Computed values

monoclinic BiSbSe3S (No. 8) was studied in HSE06, where its calculated direct band gap equals 1.43 eV.
Within r2SCAN, tetragonal NbAl4 (No. 87) is found to have a formation energy of -0.26 eV per atom.
Within r2SCAN+rVV10, CaIr4Sn2Sb10 (P1) is found to have a modulus of rigidity (G) of 62 GPa and a modulus of elasticity in tension of 156 GPa.
Within r2SCAN, AlTi3N2 MAX phase is found to have a mean atomic volume of 11.8 Å³ per atom.
rhombohedral tellurium(VI) oxide (No. 167) (temperature: 300, grain: 20) was studied in r2SCAN, where its largest eigenvalue of κ_lat (r2SCAN, phonon BTE, T = 300 K) equals 78.72 W m-1 K-1, its isotope-pure κ_ph at T = 300 K, averaged over directions (BTE, r2SCAN) equals 62.27 W m-1 K-1, its relative weight of four-phonon processes in the scattering of heat-conducting phonons at 300 K (r2SCAN Boltzmann transport) equals 2.0 %, its cutoff MFP giving half of the total lattice thermal conductivity at 300 K by the BTE with the r2SCAN meta-GGA equals 100.0 nm, its BTE-calculated LTC along the a axis at 300 K using r2SCAN equals 50.52 W m-1 K-1 and its phonon thermal conductivity along b at 300 K from r²SCAN Boltzmann transport calculations equals 50.52 W m-1 K-1.
Within r2SCAN, the (001) surface of Sr3CaB8O16 (P2) (another cut) is found to have a γ_surf of 0.75 J m⁻².
Within HSE06, Li2BeS2 (I-42d) is found to have a formation energy of -1.30 eV per atom.
Within r2SCAN+rVV10 with independent particles and HSE06's gap, where absorption reaches 1 per μm, patronite vanadium tetrasulphide (remark: by direct transitions alone, 0.27 eV above the indirect gap) is found to have a photon energy at which the absorption coefficient reaches 1 μm⁻¹ of 2.74 eV.
Ti2Nb2V3Zn5 (P-6m2) was studied in PBEsol, where its K_0 equals 145 GPa.
trigonal rubidium bismuth double molybdate (No. 164) was studied in HSE06, where its calculated band gap equals 4.63 eV.
trigonal Mn3FeAs4 (No. 164) was studied in r2SCAN, where its magnetic moment per atom equals 1.74 μB/atom.
Experimentally, Li4Nd3Ge4 (Immm) has a volume of 19.98 Å³/atom (200 K, diffraction). orthorhombic Li4Nd3Ge4 (No. 71) was studied in r2SCAN, where its mean atomic volume equals 20.3 Å³ per atom.
Within r2SCAN+D4, trigonal GaGeSe (No. 164) is found to have a K_0 of 36 GPa.
Within r2SCAN+rVV10, orthorhombic Al2O2Se (No. 36) is found to have a formation energy of -2.48 eV per atom.
Ti4N3 (I4/mmm) was studied in r2SCAN, where its magnetic moment per atom equals 0.00 μB/atom.
rhombohedral Sc2Ta2C3N (No. 166) was studied in r2SCAN, where its mean atomic volume equals 11.5 Å³ per atom.